Task: estimate the GGA-PBEsol result for tetragonal ordered Hf0.5Zr0.5SiO4 [I-4m2, no. 119].
Answer: unit-cell edge length a 6.597 Å and c-axis length 5.971 Å

When Sc2Si2O7 (C2/m) is measured, a = 6.505, b = 8.501, c = 4.68 Å (295 K, powder X-ray diffraction, on the paper's own axes).
Task: estimate the GGA-PBEsol result for thortveitite (scandium disilicate) [C2/m, no. 12].
Answer: unit-cell edge length a 6.482 Å, unit-cell parameter b 8.489 Å and c-axis length 4.697 Å

Q: What does GGA-PBE give for orthorhombic Cr2SiO4 (chromium(II) orthosilicate) [Fdd2, no. 43]?
A: The unit-cell edge length a is 5.748 Å, the unit-cell parameter b is 11.07 Å and the c-axis length is 9.939 Å.

Q: What does GGA-PBEsol give for an In_{Sn} center in gamma-tin(II) fluoride (1 in every 8 substituted)?
A: The unit-cell edge length a is 5.051 Å, the c-axis length is 8.120 Å, the average nearest-neighbor distance at the 4-coordinate dopant site is 2.191 Å and the relative variation of the volume per atom is -1.510 %.

Task: estimate the GGA-PBEsol result for As substituting for Te in ZnTe [F-43m] (1 in 16).
Answer: unit-cell edge length a 6.035 Å, average nearest-neighbor distance at the 4-coordinate dopant site 2.397 Å and relative variation of the volume per atom -1.687 %

Q: What does GGA-PBEsol give for N substituting for C in Sn2CGe [Pmn21] (1 in 8)?
A: The unit-cell edge length a is 3.933 Å, the unit-cell parameter b is 7.979 Å, the c-axis length is 5.461 Å, the average nearest-neighbor distance at the 4-coordinate dopant site is 2.262 Å and the relative variation of the volume per atom is 0.166 %.

Task: estimate the GGA-PBEsol result for trigonal InAl2P2As [P3m1, no. 156].
Answer: unit-cell edge length a 4.003 Å and c-axis length 9.865 Å

Task: estimate the GGA-PBEsol result for a Sb_{P} center in skutterudite LaOs4P12 (1 in every 24 substituted).
Answer: unit-cell edge length a 8.127 Å, average nearest-neighbor distance at the 4-coordinate dopant site 2.520 Å and relative variation of the volume per atom 2.081 %